We ran r²SCAN+D3(BJ) on HgTlBiSnBr4 [Cm, No. 8] and found that its mean atomic volume is 35.3 Å³ per atom.

We ran Stillinger-Weber (force field) on CdZnSeTe [I2_12_12_1, No. 24] (at 8 GPa) and found that its mean atomic volume is 25.1 Å³ per atom.

When Sr2HfAlO6 [Fm-3m, No. 225] is calculated with rMS-RPBEl, the mean atomic volume is 12.7 Å³ per atom.

Measurements on FeCo2In (Fm-3m) find a volume of 11.67 Å³/atom (diffraction). When Heusler FeCo2In [Fm-3m, No. 225] is calculated with LDA, the mean atomic volume is 12.3 Å³ per atom.

When NaAlNH [P6_3mc, No. 186] is calculated with HSE06, the mean atomic volume is 11.3 Å³ per atom.

When YN (Fm-3m) is measured, the volume is 14.65 Å³/atom (diffraction). We ran LDA on YN [P6_3/mmc, No. 194] and found that its mean atomic volume is 16.3 Å³ per atom.

We ran r²SCAN on Zr3Se2S [R32] and found that its mean atomic volume is 19.4 Å³ per atom.

When Mg2NiN2 [C2/m] (+1.5% biaxial strain in the (001) plane) is calculated with r²SCAN+rVV10, the mean atomic volume is 12.0 Å³ per atom.

We ran LAK on Ru2PtNi [Cmmm, No. 65] and found that its mean atomic volume is 13.9 Å³ per atom.

When Co7Cu [Fm-3m] is calculated with PBEsol, the mean atomic volume is 10.5 Å³ per atom.

When SiGe [P-6m2] (at 3 GPa) is calculated with Tersoff (force field), the mean atomic volume is 20.6 Å³ per atom.

We ran LDA on ordered Sc0.5In0.5N [P2/m, No. 10] and found that its mean atomic volume is 11.6 Å³ per atom.

When LaCa [R-3m] is calculated with r²SCAN+D3(BJ), the mean atomic volume is 39.0 Å³ per atom.

We ran PBEsol on RaS2 [C2/c, No. 15] (under biaxial strain of +0.8% in the (001) plane) and found that its mean atomic volume is 30.7 Å³ per atom.

We ran AM05 on TiAgAl2 [P4mm, No. 99] and found that its mean atomic volume is 16.0 Å³ per atom.

We ran PBEsol on AgGaCl3Br [P1, No. 1] (uniaxial [100] strain of -1%) and found that its mean atomic volume is 29.4 Å³ per atom.